formula  symmetry  case  method  remark  result  experimental value
ordered Zr0.8Ti0.2N  C2/m, #12  -  r2SCAN meta-GGA  -  ρ 5.870 g/cc; ⟨dNN⟩ 2.114 Å; lattice parameter a 9.798 Å; cell length b 4.485 Å; unit-cell parameter c 6.517 Å; angle between the a and c axes of the conventional cell 107.5 °  -
CoRuCuAl2  P4mm, #99  +3.6% shear, axes [001] and [100]  HSE06 hybrid DFT  -  DOS within ~0.2 eV of EF 0.483 states/eV per atom  -
Fe5Hg  Cmmm, #65  -  DFT (PBEsol)  -  softest optical mode frequency at q = 0 (negative if unstable) 75.41 cm^-1  -
AuNi4In  Cmmm, #65  -  DFT (PBEsol)  -  softest optical mode frequency at q = 0 (negative if unstable) 83.37 cm^-1  -
V2Cu5Pd  P-4m2, #115  -  r2SCAN meta-GGA  -  mean atomic volume 12.4 Å³/atom  -
Cu2AuGaSe4  I-42m  -  PET-MAD-S 1.6 (machine-learned potential)  -  VRH shear modulus G 18.22 GPa; Young's modulus (Voigt–Reuss–Hill average) 50.19 GPa; stiffness matrix element C11 81.39 GPa; stiffness matrix element C12 62.34 GPa; stiffness matrix element C13 60.70 GPa; stiffness matrix element C33 83.35 GPa  -
SiGeC2  P3m1  at 4 GPa  MS0  -  mean atomic volume 10.9 Å³/atom  -
Ti2Cu3  P4/nmm, #129  +2.25% shear, axes [100] and [001]  SOGGA  -  magnetic moment per atom 0.06 Bohr magnetons per atom  -
Sr2CdPBi  Cmc2_1, #36  -  LC-ωPBE  -  theoretical minimum direct energy gap 5.104 eV; median optical transition energy 8.172 eV  -
BaEu2Cu6Al3  C2/m, #12  -  PET-OMat-S (machine-learned potential)  -  mean atomic volume 21.0 Å³/atom  -
Ta2CrGe3C6  P3m1, #156  -  MGGAC  -  magnetic moment per atom 0.22 Bohr magnetons per atom  -
NiSiS2Se  C2/m, #12  -  rev-vdW-DF2  -  ⟨d⟩ from the Ni site to its 4 NNs 2.265 Å  -
NaAg3HfTe4  P-43m, #215  -  MACE-MPA-0 (machine-learned potential)  -  softest optical mode frequency at q = 0 (negative if unstable) 25.37 cm^-1  -
Fe3Sn  P6_3/mmc, #194  fixed Fe3Ga cell  DFT (PBEsol)  -  magnetic moment per atom 1.50 Bohr magnetons per atom  Fe3Sn (P63/mmc): net moment 1.7 μB/atom (at 2 K, by SQUID magnetometry, on a single crystal)
LaCoPb6  P4/mmm, #123  -  DFT (PBEsol)  -  mean atomic volume 28.7 Å³/atom  -
W  -  uniaxial strain ε = -2.25% along [111]  r2SCAN meta-GGA  doubtful  elastic strain energy 12.49 meV/atom  -
YSc3O6  R-3, #148  -  r²SCAN0  -  strong-absorption onset (α = 10 μm⁻¹) 7.305 eV; power reflection coefficient at 589 nm 9.209 %; n at 589 nm 1.871; extinction coefficient at 589 nm 0.000; n at 193 nm 2.223; extinction coefficient at 193 nm 0.000  -
PNbO4  C2/c, #15  -  HSE06 hybrid DFT  -  strong-absorption onset (α = 10 μm⁻¹) 3.995 eV; power reflection coefficient at 589 nm 13.02 %; n at 589 nm 2.129; extinction coefficient at 589 nm 0.000; n at 193 nm 2.397; extinction coefficient at 193 nm 1.323  -
Cs2UO2Cl4  C2/m, #12  +4.5% biaxial strain in (010), no Poisson relaxation  DFT (PBEsol)  -  elastic strain energy 9.794 meV/atom; average in-plane stress (tensile positive) 1.019 GPa  -
Cu2B2S3Se  C2, #5  C2-type order, 42% pairs of dissimilar atoms  HSE06 hybrid DFT  -  E_rel (reference: C2 ordering, 50% unlike pairs) 1.531 meV/atom  -
Ti2CoPt2Si4  P-3m1  -  DFT (PBEsol)  -  softest optical mode frequency at q = 0 (negative if unstable) 61.82 cm^-1  -
Pb4SnS4Te  I4mm, #107  uniaxial strain ε = +1% along [100]  HSE06 hybrid DFT  -  theoretical minimum direct energy gap 0.931 eV  -
W2N3I3  Pm, #6  -  HSE06 hybrid DFT  doubtful  DOS within ~0.2 eV of EF 0.187 states/eV per atom  -
BaSrScHfO6  F-43m, #216  -  SevenNet-0 (machine-learned potential)  -  mean atomic volume 14.6 Å³/atom  -